Simulation summary

When the Sr-Ag compound SrAg5 (space group P6/mmm) (on the lattice of SrMg5) is calculated with vdW-DF2, the theoretical band gap is 0.00 eV.

When the Nb-Os-Rh compound NbOsRh2 (space group C2/m) is calculated with LAK, the theoretical band gap is 0.00 eV.

When Cu2Bi2O2SSe (space group P4mm) is calculated with HSE06 hybrid DFT, the theoretical band gap is 1.31 eV. Experimentally, BiCuOS0.5Se0.5 (alloy, P4/nmm) has a band gap of 0.89 eV (infrared diffuse reflectance).

When cubic boron arsenide (+3.6% shear strain between [110] and [001]) is calculated with HSE06 hybrid DFT, the theoretical band gap is 1.67 eV. As measured, unstrained BAs (F-43m) has a band gap of 1.8 eV (approximate value).